| Crystal | Symmetry | Case | Functional | Remark | Result | experiment |
|---|---|---|---|---|---|---|
| CrReO<sub>6</sub> | P4/mmm | at 10 gigapascals | PET-MAD-S 1.6 (machine-learned potential) | - | volume 11.9 Å³ per atom | - |
| ZrVTa<sub>2</sub>Ti<sub>2</sub>C<sub>6</sub> | P3m1 | biaxial ε<sub>∥</sub> = -2%, (0001) plane | GGA-PBEsol | - | volume 10.3 Å³ per atom | - |
| BaSn<sub>3</sub>O<sub>4</sub> | Cm | - | r2SCAN+rVV10 | - | formation energy -1.66 eV per atom | - |
| hexagonal diamond Si | - | - | r²SCAN | - | volume 20.2 Å³ per atom | Si (Fd-3m): volume 20.02 Å³/atom (diffraction) |
| Ba<sub>3</sub>P | P6<sub>3</sub>/mcm | at 6 gigapascals | LDA | - | volume 30.6 Å³ per atom | - |
| SnSiGe2 | I-42d | -3% biaxial strain in the (001) plane | GGA-PBEsol | - | strain normal to the (001) plane 2.505 % | - |
| Ag<sub>3</sub>Cu<sub>3</sub>Sn<sub>2</sub> | Pm | biaxial ε<sub>∥</sub> = +1.5%, (001) plane | revPBE | - | density of states within about 0.2 eV of the Fermi level 0.302 states/eV per atom; mean in-plane stress, positive in tension 2.012 GPa | - |
| In4Te2SeS | P3m1 | +1.5% biaxial strain in the (0001) plane | PBE+D3(BJ) | - | volume 31.7 Å³ per atom | - |
| CoBN<sub>2</sub> | P-6m2 | - | WC | doubtful: it includes the strain energy of another functional's geometry | formation energy 0.11 eV per atom | - |
| alpha-Sr<sub>3</sub>P<sub>2</sub>O<sub>8</sub> | R-3m | +1% uniaxial deformation along [11-20] | WC | - | hole mass (harmonic mean over directions) 1.859 m_e; energy relative to the unstrained cell 0.517 meV/atom; uniaxial stress, positive in tension 1.285 GPa | - |
| InAlS<sub>3</sub> | P6<sub>3</sub>/mmc | - | HSE03 | - | computed smallest direct gap 1.791 eV | - |
| CdHg2S3 | C222 | - | LDA | - | volume 24.6 Å³ per atom | - |
| Ga2AlP2As | P3m1 | -3.6% biaxial strain in the (0001) plane, other dimensions held | GGA-PBE | - | mean distance to the nearest neighbour 2.348 Å; shortest distance from Al to its first shell of neighbours 2.340 Å; longest distance from Al to its first shell of neighbours 2.438 Å | - |
| AlMoGeN | P-6m2 | at 1.5 GPa | LDA | - | volume 13.2 Å³ per atom | - |
| Sn4CuAu3 | P-3m1 | -1% biaxial strain in the (0001) plane | AM05 | - | computed band gap 0.00 eV | - |
| ordered W<sub>0.625</sub>Mo<sub>0.375</sub> | R32 | - | EAM (force field) | - | elastic constant C44 147.5 GPa; Poisson's ratio (Hill average) 0.302; longitudinal speed of sound in a polycrystal 5.457 km/s; transverse speed of sound in a polycrystal 2.905 km/s; elastic Debye temperature 378.7 K | - |